Calculations on KScO2 (space group R-3m) (-1.6% equibiaxial strain in (0001)) with MACE-MPA-0 (machine-learned potential) (remark: without LO-TO splitting) yield a top optical phonon of 514 cm-1. With PET-OMat-S (machine-learned potential), we obtain for YSc4N5 (space group I4/m) (remark: without LO-TO splitting) a top optical phonon of 553 cm-1. Calculations on MnFeCo2 (space group I-4m2) with MEAM (force field) (remark: not the ground state; without LO-TO splitting) yield a top optical phonon of 261 cm-1. Calculations on In2Ga3AlP6 (space group Cm) with GFN1-xTB (tight binding) (remark: without LO-TO splitting) yield a top optical phonon of 395 cm-1. Calculations on LiScVS4 (space group P2/m) with SevenNet-l3i5 (machine-learned potential) (remark: without LO-TO splitting) yield a top optical phonon of 348 cm-1. With GFN1-xTB (tight binding), we obtain for WSSe (space group P-6m2) (-2.4% equibiaxial strain in (0001)) (remark: without LO-TO splitting) a top optical phonon of 459 cm-1. When WSSe (Janus 2H-type monolayer, P3m1) is measured, the highest zone-centre phonon is 423 cm⁻¹ (monolayer, 10 K, Raman). With GGA-PBE, we obtain for L10 MnGa (space group P4/mmm) (at 6 gigapascals) (remark: without LO-TO splitting) a top optical phonon of 280 cm-1. Calculations on CuAu-ordered AgInSe2 (space group P-4m2) with GGA-PBEsol (remark: without LO-TO splitting) yield a top optical phonon of 203 cm-1. In experiments on AgInSe2 (I-42d), the highest zone-centre phonon is 219 cm⁻¹ (single crystal, polarised far-infrared reflectivity at room temperature). Calculations on In5N4As (space group R3m) with PET-MAD-S 1.6 (machine-learned potential) (remark: without LO-TO splitting) yield a top optical phonon of 580 cm-1. Calculations on antifluorite Na2S (space group Fm-3m) (+1.6% equibiaxial strain in (001)) with DFT-LDA (remark: without LO-TO splitting) yield a top optical phonon of 212 cm-1. With GGA-PBE, we obtain for a freestanding sheet of NbS2 (remark: without LO-TO splitting) a top optical phonon of 377 cm-1. With GFN1-xTB (tight binding), we obtain for NbW2MoSe8 (space group P3m1) (remark: without LO-TO splitting) a top optical phonon of 306 cm-1. Calculations on BaSe (space group Fm-3m) (keeping the SrSe lattice) with r²SCAN (remark: without LO-TO splitting) yield a top optical phonon of 148 cm-1. When unstrained BaSe (Fm-3m) is measured, the highest zone-centre phonon is 100 cm⁻¹ (infrared reflection TO mode). Calculations on AlRhCu2 (space group P2/m) (on the lattice of AlAgCu2) with SevenNet-l3i5 (machine-learned potential) (remark: without LO-TO splitting) yield a top optical phonon of 257 cm-1. Calculations on HgPbSTe (space group P3m1) with MACE-MPA-0 (machine-learned potential) (remark: without LO-TO splitting) yield a top optical phonon of 192 cm-1. With Tersoff (force field), we obtain for a freestanding sheet of BN (biaxial strain ε_∥ = +0.75%) (remark: without LO-TO splitting) a top optical phonon of 1619 cm-1. Calculations on hcp Cd with PET-OMat-S (machine-learned potential) (remark: without LO-TO splitting) yield a top optical phonon of 101 cm-1. With GGA-PBE, we obtain for ZrW5N6 (space group P-31m) (remark: without LO-TO splitting) a top optical phonon of 578 cm-1. Calculations on PbCdTe2 (space group R3m) with PET-OMat-S (machine-learned potential) (remark: without LO-TO splitting) yield a top optical phonon of 135 cm-1. With MACE-MPA-0 (machine-learned potential), we obtain for BiNiO3 (space group R3c) (remark: doubtful: it relaxed to a cell whose proportions differ from the given one's by over 8%; without LO-TO splitting) a top optical phonon of 469 cm-1. With PET-OMat-S+D3(BJ) (machine-learned potential), we obtain for Cs2PbSnCl6 (space group P4/m) (remark: without LO-TO splitting) a top optical phonon of 237 cm-1. Calculations on a sheet of RhO2 (+1% biaxial strain in its plane) with PET-OMat-S (machine-learned potential) (remark: without LO-TO splitting) yield a top optical phonon of 506 cm-1. Calculations on TaSe2 (space group P63/mmc) (keeping the TaS2 lattice) with DFT-LDA (remark: without LO-TO splitting) yield a top optical phonon of 319 cm-1. With PBE+D3(BJ), we obtain for 1T-HfS2 (space group P-3m1) (uniaxial strain ε = -2% along [1-100]) (remark: without LO-TO splitting) a top optical phonon of 338 cm-1. As measured, unstrained HfS2 (P-3m1) has a highest zone-centre phonon of 338 cm⁻¹ (Raman at room temperature). Calculations on rock-salt InP (space group Fm-3m) with GGA-PBE (remark: without LO-TO splitting) yield a top optical phonon of 151 cm-1. As measured, InP (zinc blende (B3), F-43m) has a highest zone-centre phonon of 306.9 cm⁻¹ (confocal micro-Raman). Calculations on a freestanding sheet of NiCl2 (biaxial strain ε_∥ = -1.2%) with PBE+U (remark: without LO-TO splitting) yield a top optical phonon of 292 cm-1. Calculations on BaCaTi2O6 (space group Cmcm) with MACE-MPA-0 (machine-learned potential) (remark: without LO-TO splitting) yield a top optical phonon of 776 cm-1. Calculations on BNbC2 (space group P3m1) with PET-OMat-S (machine-learned potential) (remark: without LO-TO splitting) yield a top optical phonon of 726 cm-1. With PET-OMat-S (machine-learned potential), we obtain for Hf2RuN3 (space group I4/mmm) (remark: without LO-TO splitting) a top optical phonon of 729 cm-1. Calculations on beta-quartz SiO2 (uniaxial strain ε = +0.5% along [0001]) with vdW-DF2 (remark: without LO-TO splitting) yield a top optical phonon of 1125 cm-1. In experiments on unstrained SiO2 (rutile (stishovite), P42/mnm), the highest zone-centre phonon is 967 cm⁻¹ (Raman scattering). With GGA-PBEsol, we obtain for a freestanding sheet of CdCl2 (remark: without LO-TO splitting) a top optical phonon of 236 cm-1. Calculations on a freestanding sheet of BiSBr (biaxial strain ε_∥ = -1.5%) with PET-OMat-S (machine-learned potential) (remark: without LO-TO splitting) yield a top optical phonon of 244 cm-1.